compound & space group & case & method & result & experiment \\
\hline
cubic RbPaS$_{3}$ & Pm$\bar{3}$m & - & HSEsol & V/N 28.1 Å3/atom & - \\
cubic CdTe & - & reaction: release_Cd & the RPA on a reaction (on r2SCAN's orbitals) & ΔE$_{RPA}$ for the reaction giving off Cd(s) 1.05 eV per Cd atom & - \\
orthorhombic TlTiF$_{5}$ & Pnma & - & r2SCAN+rVV10 & V/N 15.7 Å3/atom & - \\
triclinic ordered BiSbTe$_{0.5}$Se$_{2.5}$ & P$\bar{1}$ & - & r2SCAN+rVV10 & calculated minimum direct band gap 0.53 eV & - \\
tetragonal Cr$_{2}$Nb$_{5}$O$_{4}$ & I4/mmm & double counting: following, bands: r2scan, kelvin: 600 & r2SCAN+DMFT at 600 K & magnetic-ion share of the DMFT DOS at the gap edge where that share is smaller (0 if gapless or if a wide band sets the gap) 0.00 % & - \\
monoclinic Cd$_{3}$NiCr$_{8}$S$_{16}$ & Cc & - & r²SCAN & formation energy per atom -0.97 eV/atom & - \\
cubic YZr$_{3}$O$_{3}$N$_{3}$ & I2$_{1}$3 & - & r²SCAN & density 5.57 g cm⁻³; energy above the lowest-energy combination of other phases 62 meV per atom; E$_{coh}$ per atom 7.13 eV/atom & - \\
hexagonal Li$_{3}$Te$_{2}$ & P6/mmm & - & r²SCAN & formation energy per atom -0.89 eV/atom & - \\
tetragonal Co$_{2}$B & I4/mcm & - & r²SCAN & highest magnetic moment on any atom 1.43 μ_B; magnitude of the spin polarisation P at the Fermi energy 47 %; energy change from FM to the most stable non-FM ordering 46 meV per magnetic atom & ordered moment 0.81 μB (single crystal, for Co, magnetometry) \\
triclinic BiMoSbSe$_{5}$ & P1 & - & r2SCAN+rVV10 & V/N 27.4 Å3/atom & - \\
orthorhombic ReRuOsIr & Amm2 & - & derived from the RPA on the volume (on r2SCAN's orbitals) & mass density ρ within the random phase approximation (RPA) 19.84 g cm⁻³ & - \\
monoclinic BiGaO$_{2}$(CO$_{3}$) & P2$_{1}$/c & - & r2SCAN+rVV10 & V/N 11.2 Å3/atom & - \\
LaCu2Au4 & Pnma & - & r²SCAN & formation energy per atom -0.45 eV/atom & - \\
rhombohedral Nb$_{2}$O$_{3}$ & R$\bar{3}$c & - & GGA-PBEsol & V/N 11.4 Å3/atom & - \\
monoclinic PaNi & P2$_{1}$/m & - & r²SCAN & V/N 17.4 Å3/atom & - \\
CdGaI$_3$Te & Cm & - & HSE & calculated electronic band gap 2.43 eV & - \\
monoclinic YNb$_{3}$O$_{6}$ & C2/m & - & r²SCAN & calculated electronic band gap 0.00 eV & - \\
orthorhombic BaIrTe$_{3}$ & Pnma & - & r²SCAN & total magnetic moment per atom 0.00 μ_B/atom & - \\
L12 Ni3Ge & Pm-3m & double counting: fixed, bands: r2scan, kelvin: 600 & r2SCAN+DMFT at 600 K with a fixed double counting, paramagnetic & paramagnetic DMFT band gap 0.0 eV; largest PM-state long-lived site magnetic moment along one axis calculated with DMFT 0.08 μ_B; largest equal-time local moment along one axis in DMFT 0.99 μ_B & - \\
SrZrO3 & C2221 & - & DD-r2SCANH with spin-orbit coupling & calculated electronic band gap 6.22 eV & - \\
ScSbF6 & P21 & - & r2SCAN+rVV10 & formation energy per atom -3.37 eV/atom & - \\
Fr5BiH2 & I4/mcm & - & the RPA on the volume (on r2SCAN's orbitals) & RPA equilibrium volume 43.85 Å3/atom & - \\
orthorhombic NaCdBi & Pnma & start: HSE06 & G0W0@HSE06 with spin-orbit coupling & class margin from G₀W₀ quasiparticle energies 1.01 eV; E$_{inv}$ (G0W0, negative for inverted bands) -1.01 eV; lasting inversion energy from one-shot GW -1.01 eV & - \\
hexagonal Bi$_{2}$Ge$_{2}$Te$_{5}$ & P$\bar{3}$m1 & - & vdW-DF3-opt2 & density 7.13 g cm⁻³; energy above the lowest-energy combination of other phases 8 meV per atom & density 7.17 g/cm³ (trigonal, 293 K, calculated from lattice parameters) \\
monoclinic PtMoO$_{5}$ & P2$_{1}$/c & (10$\bar{3}$) face & r²SCAN & γ$_{surf}$ 0.96 J m-2 & - \\
orthorhombic VCrMn$_{4}$Ge$_{2}$C$_{2}$ & Amm2 & - & r²SCAN & V/N 11.8 Å3/atom & - \\
cubic Fe$_{2}$MoAl & Fm$\bar{3}$m & - & r²SCAN & density 7.51 g cm⁻³; energy above the lowest-energy combination of other phases 99 meV per atom; E$_{coh}$ per atom 4.75 eV/atom; Fermi-level density of states 0.54 per eV per atom & - \\
hexagonal Ti$_{4}$MoC$_{3}$N$_{2}$ & P6$_{3}$/mmc & - & r²SCAN & density 5.92 g cm⁻³; energy above the lowest-energy combination of other phases 13 meV per atom; E$_{coh}$ per atom 6.91 eV/atom; Fermi-level density of states 0.30 per eV per atom & - \\
MgFe2Ni3Sb3 & Imm2 & - & r²SCAN & shear modulus G 52 GPa; E-modulus 135 GPa & - \\
monoclinic VPO$_{5}$ & P2$_{1}$/m & - & r²SCAN & total magnetic moment per atom 0.00 μ_B/atom & - \\
rhombohedral Fe$_{4}$In$_{2}$O$_{9}$ & R$\bar{3}$c & - & r2SCAN+U & stabilization energy of the most stable spin configuration found, collinear or not, relative to the trial's own configuration 3.8 meV per magnetic atom; energy lowering due to spin noncollinearity with the structure frozen 4.8 meV per magnetic atom; spin-spin angle θ$_{ij}$ of the nearest noncollinear pair 132 deg; stabilisation energy of non-collinear magnetic order with respect to the lowest-energy collinear order 3.8 meV per magnetic atom; energy gain of noncoplanar order over the lowest coplanar or collinear state 0.0 meV per magnetic atom; energy gain of the most stable spin configuration, collinear or otherwise, over ferromagnetic alignment 201 meV per magnetic atom & - \\
tetragonal ordered CdTe$_{0.5}$Se$_{0.5}$ & I$\bar{4}$2d & - & r2SCAN+rVV10 & total magnetic moment per atom 0.00 μ_B/atom & - \\